Computed values

PBEsol gives HfNi2Ru4Zn (Amm2, No. 38) a volume of 13.5 Å3/atom.
r2SCAN predicts that CaCuSn (P-62m, No. 189) has a volume of 21.7 Å3/atom.
r2SCAN predicts that Hf8Co4Sn3Sb (Cm, No. 8) has a volume of 19.4 Å3/atom.
r2SCAN gives TiAg5 (P4/mmm, No. 123) a volume of 17.1 Å3/atom.
Experimentally, NiSb2 (Pnnm) has a volume of 20.95 Å³/atom (diffraction). r2SCAN predicts that NiSb2 (Pa-3) has a volume of 20.6 Å3/atom.
HSE06 predicts that NaCd2InS4 (I-42m, No. 121) has a volume of 26.1 Å3/atom.
HSE12s gives Zr3CN (Imm2, No. 44) a volume of 15.0 Å3/atom.
r2SCAN predicts that LaYLu4N6 (C2, No. 5) has a volume of 14.4 Å3/atom.
PBEsol predicts that LiAg4Cu (Amm2, No. 38) has a volume of 15.5 Å3/atom.
r2SCAN predicts that MgSc2Ge2 (P4/mbm, No. 127) has a volume of 19.3 Å3/atom.
r2SCAN predicts that TiNi4Al5 (P4/mmm, No. 123) has a volume of 12.6 Å3/atom.
r²SCAN+SOC gives Ti4PdAu (P4/mmm, No. 123) a volume of 16.4 Å3/atom.